DFT results

r²SCAN predicts that a (100) slab of polar orthorhombic HfO2 (Pca2_1) (7.8 Å thick) has an ionization energy of 7.5 eV.
GGA-PBE predicts that a lead-on-gallium substitution (Pb_Ga) in rhombohedral ZnGaInO4 (R3m) (site fraction 1/4) has a lattice constant a of 3.420 Å, a lattice constant c of 26.52 Å, a mean distance from the doped site to its 5 nearest neighbours of 2.193 Å and a change in volume per atom of 5.016 %.
LDA predicts that the (100) surface of monoclinic InGaO3 (C2/m) (19.0 Å film) has an electron affinity of 5.3 eV.
Experimentally, NiSi (Pnma) has a work function of 4.82 eV. GGA-PBE predicts that a (001) slab of orthorhombic NiSi (Pnma) (11.0 Å thick) has a work function of 4.2 eV.
GGA-PBE gives a (001) slab of monoclinic AlGaO3 (16.8 Å thick) an ionization energy of 7.0 eV.
When undoped Al2SiO5 (Pnma) is measured, the band gap is 9.1 eV (single crystal, XPS valence edge plus core-level electron energy loss onset). GGA-PBE predicts that an yttrium-on-aluminum substitution (Y_Al) (6-fold site) in sillimanite (Al2SiO5) (site fraction 1/8) has a calculated widest gap near the Fermi level of 4.659 eV and a calculated gap between filled and empty levels of 4.659 eV.
r²SCAN predicts that a (100) slab of monoclinic Nb2S5 (C2) (7.8 Å thick) has an electron affinity of 5.4 eV.
PBE+D3(BJ) predicts that an ultrathin sheet of trigonal TiS2 (P-3m1) (1-layer slab) has a work function of 5.7 eV.
PBE+D3(BJ) predicts that a neutral Zr interstitial in ZrPtSe3Te (P3m1) (24-atom cell) has a density of states within about 0.4 eV of the Fermi level of 0.444 states/eV per atom.
HSE gives orthorhombic Ca3AsSb (Pmm2) (biaxially strained by -1% in the ordered crystal's own (001) plane) a calculated widest gap near the Fermi level of 1.328 eV and a calculated gap between filled and empty levels of 1.328 eV.
PET-MAD-S 1.6 (machine-learned potential) gives orthorhombic ordered LaMg1.5Cd2.5 (Amm2) an elastic Debye temperature of 183.6 K.
LDA predicts that the (11-20) surface of In2GaAlN4 (P3m1) (5.1 Å film) (remark: doubtful: it includes the strain energy of another functional's geometry) has a surface energy of 1.7 J/m2.